First-principles data

Calculations on Bi$_4$Sr$_4$K$_2$RbCs (space group I4mm) (biaxially strained by -1.6% in the (001) plane) with r²SCAN yield a median energy of the optical transitions of 3.353 eV, an energy relative to the unstrained cell of 1.928 meV/atom and a mean in-plane stress, positive in tension of -0.386 GPa.
With WC, we obtain for AgCu intermetallic (space group P4/mmm) (remark: doubtful) a mean Fermi velocity of 11.62 10⁵ m/s.
Calculations on the indium gallium aluminum arsenide In$_2$Ga$_3$AlAs$_6$ (space group C222) with TM yield a volume of 24.3 Å³ per atom.
Calculations on Co$_3$P$_2$O$_8$ (space group Cmce) with GGA-PBEsol yield an energy of formation of -1.58 eV per atom.
Calculations on TlHgBr3 (space group Pm-3m) with r²SCAN yield a volume of 33.9 Å³ per atom.
With HSE06+D3, we obtain for SiSe$_2$ (space group P-3m1) (biaxially strained by +1.5% in the (0001) plane) a calculated smallest direct gap of 1.885 eV, a hole mass (harmonic mean over directions) of 0.368 m_e, an energy relative to the unstrained cell of 5.972 meV/atom and a mean in-plane stress, positive in tension of 2.880 GPa.
With PBEsol+DMFT, we obtain for Ta3NbFe4Co4Ga4 (space group P-43m) a largest lasting moment of a d shell in the paramagnet of 0.564 μB, a largest instantaneous moment of a d shell of 1.747 μB and a mass enhancement of the quasiparticles of 1.830.
Calculations on the hafnium iron cobalt silicide HfFeCoSi (space group P4$_2$22) with PET-OMat-S (machine-learned potential) yield a shear modulus (Hill average) of 41.40 GPa, a Young's modulus (Hill average) of 115.2 GPa, an elastic constant C11 of 207.6 GPa, an elastic constant C12 of 193.4 GPa, an elastic constant C13 of 141.6 GPa and an elastic constant C33 of 221.6 GPa.
With rVV10, we obtain for BiSb$_3$Te$_3$ (space group R-3m) a volume of 34.5 Å³ per atom.
Calculations on SnMg$_2$SiN$_4$ (space group I-4) with r²SCAN yield a lattice constant a of 4.701 Å, a lattice constant c of 8.817 Å, a density of 4.285 g/cm³, a mean distance to the nearest neighbour of 1.882 Å, a shortest distance from Mg to its first shell of neighbours of 2.073 Å and a longest distance from Mg to its first shell of neighbours of 2.116 Å.
With GGA-PBEsol, we obtain for the potassium niobium oxide K$_3$NbO$_8$ (space group I-42m) (remark: without LO-TO splitting) a top optical phonon of 911 cm⁻¹. Experiment gives K3NbO8 (I-42m) a highest zone-centre phonon of 840 cm⁻¹ (powder, room-temperature Raman).
Calculations on Zr$_2$V$_2$S$_5$Se$_3$ (space group Pm) with HSE06+D3(BJ) yield a calculated band gap of 0.00 eV.